Crystal & Space group & System & Functional & Remark & Result & measured \\
\hline
rhombohedral Y$_{2}$CO (10$\bar{1}$0) & R$\bar{3}$m & 5.0 Å thick film & r2SCAN & - & computed energy gap 0.00 eV & - \\
Bi-I (11$\bar{2}$0) & - & 11.3 Å thick film & PBEsol & - & surface formation energy 0.45 J m-2 & Bi (phase not stated): mean surface energy = 0.5 J/m² (513 K) \\
Al5InAs5P & Cm & - & GFN1-xTB (tight binding) & - & cell volume per atom 22.2 A^3/atom & - \\
orthorhombic InGa$_{2}$As$_{3}$ & Imm2 & - & r2SCAN & - & unit cell dimension a 4.102 Å; b-axis length 12.32 Å; lattice parameter c 5.826 Å; volumetric mass density 5.402 g/cm³; ⟨d$_{NN}$⟩ 2.481 Å; closest atom–atom distance 2.453 Å & - \\
rhombohedral BeGeAs$_{2}$ & R3m & - & PBEsol & - & cell volume per atom 19.7 A^3/atom & - \\
trigonal PTaC$_{2}$ & P3m1 & two-dimensional crystal, 2-layer slab & PBE+D3(BJ) & - & energy of cleavage 0.47 J m-2 & - \\
CrCo & P4/mmm & (110) surface, 8.6 Å film & PBEsol & doubtful & surface formation energy 3.65 J m-2 & - \\
rhombohedral Ca$_{2}$Ir$_{3}$O$_{8}$ & R$\bar{3}$m & - & SevenNet-0 (machine-learned potential) & - & K$_{0}$ 102 GPa & - \\
tetragonal ordered HgSe$_{0.5}$S$_{0.5}$ & P$\bar{4}$m2 & - & PBEsol & - & maximum phonon frequency at Γ (simulation cell) 254.1 cm^-1; excess enthalpy over a mechanical mixture of F$\bar{4}$3m HgS and F$\bar{4}$3m HgSe 4.963 meV per atom & - \\
hexagonal diamond Sn & - & - & LAK & - & DOS within ~0.4 eV of E$_{F}$ 0.063 states/eV per atom & - \\
InAl3N4 & Cm & (010) surface, 8.0 Å film & PET-OMAD-S (machine-learned potential) & - & surface formation energy 1.89 J m-2 & - \\
orthorhombic ordered Ge$_{0.5}$Si$_{0.5}$O$_{2}$ (0 1 0) & Cmmm & 9.2 Å thick film & PBE & - & electron affinity (EA) 5.99 eV & - \\
rhombohedral Nb$_{4}$C$_{3}$ & R$\bar{3}$m & neutral N$_{\mathrm{i}}$, 28-atom supercell & PBE & - & DOS within ~0.4 eV of E$_{F}$ 0.323 states/eV per atom & - \\
layered hexagonal AlN (0001) & - & 10.4 Å thick film & PET-OMat-S (machine-learned potential) & - & surface formation energy 0.75 J m-2 & - \\
trigonal Li$_{5}$Al$_{4}$ & P$\bar{3}$m1 & - & PBEsol & - & DOS within ~0.4 eV of E$_{F}$ 0.164 states/eV per atom & - \\
Ta2CS & - & (11-20) film, about 8 Å thick (on the ordered crystal's own axes), with Si for the outermost C & PBE & - & DOS within ~0.2 eV of E$_{F}$ 0.522 states/eV per atom & - \\
triclinic ordered YSc$_{3}$Al$_{0.5}$In$_{0.5}$N$_{5}$ & P1 & - & LDA & - & cell volume per atom 11.5 A^3/atom & - \\
defect stannite ZnIn$_{2}$Se$_{4}$ & - & - & PBE+D3(BJ) & - & ΔH$_{f}$ -0.57 eV per atom & - \\
poitevinite (H$_{2}$CuSO$_{5}$) & - & - & LDA+U & doubtful & electron effective mass 5.77 m_0 & - \\
rhombohedral GeBiSbSe$_{4}$ & R3m & two-dimensional crystal, 2-layer slab & LDA & doubtful & WF 5.82 eV & - \\
cubic NaTl (1 1 0) & Pm$\bar{3}$m & 13.6 Å thick film & PBE+D3(BJ) & - & WF 3.02 eV & - \\
Al2MnCu & P4/mmm & (110) surface, 5.9 Å film & LDA & doubtful: it includes the strain energy of another functional's geometry & surface formation energy 1.82 J m-2 & - \\
spinel CdCr2O4 & Fd-3m & Al substituting for Cd, 1 in 4 & r2SCAN & - & total magnetic moment per cell 24.96 μ_B; maximum spin magnetic moment on a single atom 3.033 μ_B & - \\
hexagonal Ta$_{6}$AsP$_{5}$ & P$\bar{6}$2m & - & PBEsol & - & ΔH$_{f}$ -0.86 eV per atom & - \\
PtNiSi2 & Pmc21 & (010) surface, 5.9 Å film & PBEsol & doubtful: it includes the strain energy of another functional's geometry & surface formation energy 2.42 J m-2 & - \\
chalcopyrite CdSiAs$_{2}$ & - & - & PBEsol & - & ΔH$_{f}$ -0.10 eV per atom & formation enthalpy = -74.5 kJ/mol, or -0.193 eV/atom \\
γ-CuI & F-43m & - & PBEsol & - & cell volume per atom 26.6 A^3/atom & volume = 27.74 Å³/atom (diffraction) \\
SnGeS2Se2 & Cm & sheet, 2 layers & PBE+D3(BJ) & - & energy of cleavage 0.39 J m-2 & - \\
Cs4Sb3P3 & Cm & - & PET-OMat-S (machine-learned potential) & - & Voigt–Reuss–Hill shear modulus 4.44 GPa; VRH Young's modulus 11.35 GPa; Poisson's ratio (Voigt–Reuss–Hill average) 0.279; longitudinal sound velocity v$_{l}$ (polycrystalline) 1.999 km/s; isotropic aggregate V$_{S}$ 1.106 km/s; Debye temperature from elastic wave velocities 102.9 K & - \\
orthorhombic ordered Cd$_{0.5}$Zn$_{0.5}$O & Pmn2$_{1}$ & - & PBE+U & - & computed energy gap 0.37 eV & - \\
monoclinic Mo$_{3}$S$_{5}$Se & Cm & two-dimensional crystal, 2-layer slab & LDA & doubtful & valence band maximum below the vacuum level 5.53 eV & - \\
tetragonal CuSnO$_{2}$ & P4mm & two-dimensional crystal, 1-layer slab & PBE+U & doubtful & DOS within ~0.2 eV of E$_{F}$ 0.240 states/eV per atom & - \\